Calculated properties

| crystal | space group | case | measured | theory | remark | result |
|---|---|---|---|---|---|---|
| TiW | #65 | under uniaxial strain of -3% in the [010] direction | - | r2SCAN | without LO-TO splitting | highest Γ-point phonon frequency 242 cm^-1 |
| 3R-InSe | - | +2.25% strain along the [11-20] axis, no transverse cell relaxation | unstrained InSe (gamma (layered), R3m): highest zone-centre phonon = 227 cm⁻¹ (Raman) | PBE+D3(BJ) | without LO-TO splitting | highest Γ-point phonon frequency 217 cm^-1 |
| CaZnSn2O6 | #146 | - | - | PBE | - | atomic volume 12.9 Å³ per atom |
| Li2AuCl3 | #164 | - | - | PBE | - | atomic volume 19.0 Å³ per atom |
| Ga5AlSb6 | #146 | - | - | PET-OMat-S (machine-learned potential) | - | min. optical phonon freq. at Γ (imag. as negative) 42.28 cm^-1 |
| ThZn2 | P6/mmm | +2.4% shear strain between [1-100] and [11-20] | - | LAK | doubtful | average Fermi velocity 3.521 10⁵ m/s |
| NbTiSiGe | #6 | - | - | r2SCAN+rVV10 | - | theoretical Eg 0.00 eV |
| Pt2Pd3Ge2Si3 | #156 | at p = 5 GPa | - | r2SCAN | - | atomic volume 16.3 Å³ per atom |
| ScTi3N4 | #221 | - | - | GFN1-xTB (tight binding) | - | atomic volume 9.3 Å³ per atom |
| ordered NiGe0.125Si0.875 | #6 | - | - | TPSS | - | density of electronic states g(E) within roughly 0.4 eV on either side of the Fermi level 0.277 states/eV per atom |
| Ti2TaNbCo8 | R3m | - | - | PBEsol | - | formation energy -0.29 eV/atom |
| ordered Ga0.5Al0.5As | #156 | - | - | PBE | - | theoretical lowest direct band-gap energy E_dir 0.738 eV |
| B2 AgMg | #221 | - | bulk modulus = 68.6 GPa (beta', single crystal, 77 K, from single-crystal elastic constants) | PBEsol | - | bulk modulus B 75 GPa |
| ScB2N3 | #12 | - | - | r2SCAN+rVV10 | - | avg. NN distance at the Sc site (3 neighbors) 2.033 Å |
| MgC2 | #139 | - | - | CHGNet 0.3.0 (machine-learned potential) | - | atomic volume 12.3 Å³ per atom |
| α-Ca | - | -3% strain along the [001] axis, no transverse cell relaxation | - | r2SCAN | - | density of electronic states g(E) within roughly 0.2 eV on either side of the Fermi level 1.187 states/eV per atom; total energy per atom referenced to zero strain 2.691 meV atom⁻¹; uniaxial stress σ (positive in tension) -0.671 GPa |